Computed values

MnAu6Zn (C2/m) by MACE-MPA-0 (machine-learned potential) → average volume per atom 17.3 A^3/atom
WCo4Ti5 (P4/mmm) by GGA-PBEsol → average volume per atom 13.2 A^3/atom
Y5NiSe4 (I4/m), +2.4% biaxial strain in the (001) plane by r²SCAN+rVV10 → average volume per atom 24.5 A^3/atom
MgZrPdAg (F-43m) by WC → average volume per atom 17.8 A^3/atom
Y3InS6 (Cmc21), -2.25% uniaxial strain along [100] by GGA-PBEsol → average volume per atom 22.5 A^3/atom
C2H5PO2 (P1), P = 4 GPa by rVV10 → average volume per atom 8.1 A^3/atom
Y2Pt6Al (C2/m), -0.75% biaxial strain in the (001) plane by GGA-PBEsol → average volume per atom 17.5 A^3/atom
Ba10N4SeS3 (P1) by GGA-PBEsol → average volume per atom 29.6 A^3/atom
PdAu2 (C2/m) by EAM (force field) → average volume per atom 16.2 A^3/atom
Sc2W2BC2 (P1), -0.8% biaxial strain parallel to (001) by HSE → average volume per atom 13.1 A^3/atom
mercury telluride (HgTe) (P3_221) by GGA-PBEsol → average volume per atom 30.0 A^3/atom [measured: HgTe (F-43m): volume 33.70 Å³/atom (diffraction)]
SrZnO2 (R-3m) by HSE → average volume per atom 19.0 A^3/atom [measured: SrZnO2 (Pnma): volume 13.90 Å³/atom (diffraction)]
PbCdTe2 (C2/m) by SevenNet-0 (machine-learned potential) → average volume per atom 32.1 A^3/atom
krypton (Kr) (Fm-3m), P = 6 GPa by rVV10 → average volume per atom 29.8 A^3/atom
Sr2NiO3F (P4/nmm) by r²SCAN → average volume per atom 13.3 A^3/atom
Mn3Fe3PdNi (Cmcm), P = 3 GPa by SevenNet-0 (machine-learned potential) → average volume per atom 12.3 A^3/atom
MnFe4Al3 (P4/mmm), -1% uniaxial strain parallel to [001] by PET-OMat-S (machine-learned potential) → average volume per atom 11.5 A^3/atom
Co2Ni9As (P4/mmm), -1.6% biaxial strain parallel to (001) by CHGNet 0.3.0 (machine-learned potential) → average volume per atom 11.0 A^3/atom
ordered Rh5Sn0.5Ge2.5 (Pm), -3% biaxial strain parallel to (001) by r²SCAN → average volume per atom 14.2 A^3/atom
OsO2F4 (P61), +1.5% biaxial strain in the (0001) plane by r²SCAN+D3(BJ) → average volume per atom 13.8 A^3/atom
KGa6 (Pm-3m) by LDA → average volume per atom 30.1 A^3/atom
In2Ga2BAs5 (Cm), +2% uniaxial strain along [100] by MACE-MPA-0 (machine-learned potential) → average volume per atom 24.1 A^3/atom
Cr3Ir (Pm-3n), +1.5% biaxial strain parallel to (001) by r²SCAN → average volume per atom 12.4 A^3/atom [measured: unstrained Cr3Ir (Pm-3n): volume 12.71 Å³/atom (diffraction)]
NbCu2CoAl2 (Pmma), -1% uniaxial strain along [010] by GGA-PBEsol → average volume per atom 12.9 A^3/atom
La2OsRhSi4 (Amm2), -1% uniaxial strain parallel to [100] by GGA-PBEsol → average volume per atom 18.6 A^3/atom
Mg2Ir2Ga3 (C2/m), -1.2% biaxial strain parallel to (001) by PET-OMat-S (machine-learned potential) → average volume per atom 17.2 A^3/atom
CuAgAs2N4 (I-4) by MACE-MPA-0 (machine-learned potential) → average volume per atom 12.4 A^3/atom
BiOF (R-3m), at 9 GPa by PET-MAD-S 1.6 (machine-learned potential) → average volume per atom 14.2 A^3/atom [measured: BiOF (P4/nmm) at ambient pressure: volume 14.57 Å³/atom (diffraction)]
BaRu2SiP (I4mm), -3% uniaxial strain parallel to [001] by LDA → average volume per atom 18.5 A^3/atom
Ta8Nb2MoW (I4/mmm) by r²SCAN → average volume per atom 17.6 A^3/atom
C20H8Se2 (P2_1/c) by r²SCAN+D3(BJ) → average volume per atom 10.8 A^3/atom
Fe2Pt (P-3m1), P = 20 GPa by BEEF-vdW → average volume per atom 12.5 A^3/atom